Calculated properties

C₁₀H₈ClNO₂S [#2] | rVV10 | computed band gap: 3.71 eV
beta-manganese monoboride, ++−− spin pattern | r2SCAN | computed band gap: 0.00 eV; vs experiment: MnB (Pnma): band gap 0 eV (a metal, no gap)
cadmoselite (cadmium selenide), uniaxial strain ∥ [1-100]: +2.4% | DD-r2SCANH | computed band gap: 1.85 eV; vs experiment: unstrained CdSe (α, P63mc): band gap 1.74 eV (298 K)
magnesium cyanamide (MgCN₂) [#166], uniaxial ε_[0001] = -3%, ε⊥ = 0 | evGW0@r2SCAN | computed band gap: 6.65 eV
alpha-carbon tetrafluoride [#15], (001) in-plane biaxial strain of +0.5% | GW (G₀W₀@r2SCAN) | computed band gap: 14.62 eV
HfRuSi [#62] | WC | computed band gap: 0.00 eV
bismuth iridate (Bi₂Ir₂O₇) [#227], (111) in-plane biaxial strain of +1.5% | LAK | computed band gap: 0.00 eV; vs experiment: unstrained Bi2Ir2O7 (Fd-3m): band gap 0 eV (a metal, no gap)
α-Ti₃C₂Si | TASK | computed band gap: 0.00 eV; vs experiment: band gap 0 eV (a metal, no gap)
Zr₄InGaC₂ [#166] | r2SCAN | computed band gap: 0.00 eV
Ga₃AlPAs₃ [#25] | evGW0@PBEsol | computed band gap: 1.83 eV
Ti₅Mg₂ [#12], uniaxial strain ∥ [010]: +1.5% | WC | computed band gap: 0.00 eV
C₃H₃BrN₂S₃ [#11] | LDA | computed band gap: 1.65 eV
C3H6N6O5 [P21/c] | DD-r2SCANH | computed band gap: 4.93 eV
In2S [C2/m] | BEEF-vdW | computed band gap: 0.00 eV
Zr₂MnS₄ [#227], ferromagnetic configuration | HSE06 | computed band gap: 0.00 eV
BaLaRu₂O₆ [#123], same cell size and shape as BaLaFe₂O₆ | MS-B86bl | computed band gap: 0.00 eV
Mg₃Hg₅S₈ [#160], at 3 gigapascals | PBEsol | computed band gap: 0.35 eV
C₁₄H₁₆Cl₂N₂O₆ [#2], (100) in-plane biaxial strain of +1.2% | DD-r2SCANH | computed band gap: 4.15 eV
silver thioarsenate (Ag₃AsS₄) [#121] | evGW@r2SCAN | computed band gap: 1.68 eV
LiGe₂P₃ [#44] | RS-DDH | computed band gap: 0.75 eV
MgPbSSe [#160], uniaxial strain ∥ [0001]: -1.2% | HSE06@PBE | computed band gap: 1.27 eV
SiHI3 [P63], at 2 GPa | DD-r2SCANH+SOC | computed band gap: 4.73 eV
Pb₆Mg₂TeSSe₆ [#107], same cell size and shape as Pb₆Cd₂TeSSe₆ | HSE06 | computed band gap: 0.66 eV
scandium oxide (Sc₂O₃) [#60] | PBEsol | computed band gap: 3.58 eV; vs experiment: Sc2O3 (Ia-3): band gap 6.0 eV (approximate)
Ca₂AuO₂I [#166] | HSE06 | computed band gap: 2.88 eV
C₁₃H₁₁Br₂N₂Sb [#8], (001) in-plane biaxial strain of -1% | HSE06 | computed band gap: 2.99 eV
Pb₆CdS₇ [#139], (001) in-plane biaxial strain of -0.5% | HSE06 | computed band gap: 1.20 eV
In₃AlP₂Sb₂ [#38], uniaxial strain ∥ [100]: +2% | PBE0 | computed band gap: 1.19 eV
cubic LaCuO₃, at 8 gigapascals | LDA | computed band gap: 0.00 eV
rhombohedral lanthanum gallate | r2SCANh | computed band gap: 5.35 eV; vs experiment: LaGaO3 (orthorhombic perovskite, Pnma): band gap 4.4 eV
CsRbCa₂Sb₂ [#99], same cell size and shape as CsRbCa₂Bi₂ | WC | computed band gap: 1.32 eV
titanite-type CaGe2O5 [C2/c], +5.4% shear strain between [100] and [010] | GLLB-SC | computed band gap: 5.17 eV